Computed values

| compound | space group | system | experimental value | functional | result |
|---|---|---|---|---|---|
| V3Ni | Pm-3n | - | - | DFT (LDA) | volume per atom 12 Å³/atom |
| B19 VPt | Pmma, #51 | +1.6% [010] uniaxial strain | - | optB88-vdW | density of states N(E) averaged over approximately E_F ± 0.2 eV 1.077 states/eV per atom; Fermi-surface average of v_F 2.975 10⁵ m/s; elastic strain energy 4.551 meV atom⁻¹; stress along the uniaxial loading direction (positive for tension) 6.282 GPa |
| RbTlBa2Cl6 | R3, #146 | - | - | DFT-PBEsol | formation enthalpy -2.1 eV per atom |
| hexagonal MnCoGe | P63/mmc, #194 | - | - | hybrid DFT (HSE06) | volume per atom 13 Å³/atom |
| In4NAs3 | Pmm2 | on the lattice of In4NP3 | - | DFT (r2SCAN) | mean distance to the closest neighbouring atom 2.357 Å; average distance from the As site to its 4 nearest neighbors 2.559 Å |
| ZrTiMoLi | F-43m, #216 | - | - | DFT (LDA) | volume per atom 16 Å³/atom |
| Mg2Si | Fm-3m | -2% biaxial strain in the (111) plane | unstrained Mg2Si (Fm-3m): volume = 21.34 Å³/atom (diffraction) | SevenNet-0+D3(BJ) (machine-learned potential) | volume per atom 20 Å³/atom |
| ordered ZnZr0.5Ti0.5 | P4mm, #99 | - | - | DFT-PBEsol | Debye temperature Θ_D from the average sound velocity 348.1 K |